DFT results

calcite-type SrCO3
functional: r2SCAN meta-GGA
V/N: 14.5 Å³ per atom
expt.: SrCO3 (Pnma): volume = 12.84 Å³/atom (diffraction)